monoclinic copper germanium sulphide by r2SCAN0 -> computed bandgap 2.3 eV; vs experiment: band gap = 1.65 eV (powder, 295 K, quantum-efficiency edge)
KAlSe2 (space group I-42d) by evGW@r2SCAN -> computed bandgap 4.9 eV
AuSnAs (space group C2) by HSE03 (remark: doubtful: the gap is so narrow that the bands may be crossed or inverted) -> computed bandgap 0.1 eV
InGaS3 (space group P61), -1% biaxial strain in the (0001) plane by mBJ -> computed bandgap 3.4 eV; vs experiment: unstrained InGaS3 (P61): band gap = 2.73 eV (imaging spectroscopic ellipsometry)
Li2AgAsI6 (space group R-3), at 6 GPa by HSE06 -> computed bandgap 2.5 eV
SrAg2SnS4 (space group I222) by HSE06 -> computed bandgap 1.2 eV
Ba3Bi2 (space group R-3c) by DD-r2SCANH -> computed bandgap 1.4 eV
NiIr2Si2 (space group P-3m1), on the lattice of RuIr2Si2 by r2SCAN -> computed bandgap 0.0 eV